Calculated properties

crystal; space group; system; theory; result; experiment
monoclinic C4H7BrINS2; Cc, no. 9; at 3 GPa; DSH; calculated bandgap 4.31 eV; -
C14H18Br2I2N2; P-1; -; r2SCAN+D4; V/N 12.2 Å³ per atom; volume = 12.17 Å³/atom (120 K, diffraction)
tetragonal Mo4Ti3; I4/mmm, no. 139; biaxially strained by +1.6% in the (001) plane; r2SCAN; "cell parameter a 3.192 Å; cell length c 22.34 Å; calculated density 7.696 g/cm³; mean nearest-neighbour distance 2.722 Å; minimum first-shell coordination distance d_min of Ti 2.736 Å; first-shell Ti bond distance (max.) 3.389 Å"; -
LiBaBi; P63/mmc; -; PET-OMat-S (machine-learned potential); V/N 34.1 Å³ per atom; -